Simulation summary

| formula | symmetry | theory | result | observed |
|---|---|---|---|---|
| Ag2CuSiS4 | I-4 | r²SCAN | second-order elastic constant C16 -0.9 GPa | - |
| LaSiF7 | P21/m | r²SCAN | mean atoms-in-molecules (AIM) charge on La 2.46 e; mean atoms-in-molecules (AIM) charge on Si 3.43 e; mean atoms-in-molecules (AIM) charge on F -0.84 e | - |
| ScHSe | P-6m2 | HSE | calculated minimum direct band gap 1.48 eV; calculated SOC-corrected band gap 1.46 eV | - |
| PuSn2 | I41/amd | r²SCAN | net magnetic moment μ 0.00 μB per atom | - |
| C3H12B5NO10 | P-1 | r2SCAN+rVV10 | cell volume per atom 8.6 Å³/atom | volume = 9.06 Å³/atom (120 K, diffraction) |
| La4Al2O9 | P21/c | r²SCAN | energy above hull (E_hull) 15 meV/atom; crystal binding energy relative to isolated atoms 6.86 eV atom⁻¹; density ρ 5.31 g/cm^3 | - |
| Ba2Sr5Ca5 | C2/m | r²SCAN | mean atoms-in-molecules (AIM) basin volume for Ba 47.9 Å3; mean atoms-in-molecules (AIM) basin volume for Sr 40.4 Å3; mean atoms-in-molecules (AIM) basin volume for Ca 65.9 Å3 | - |
| C4H5NO2S2 | P212121 | r2SCAN+rVV10 | heat of formation -0.35 eV atom⁻¹ | - |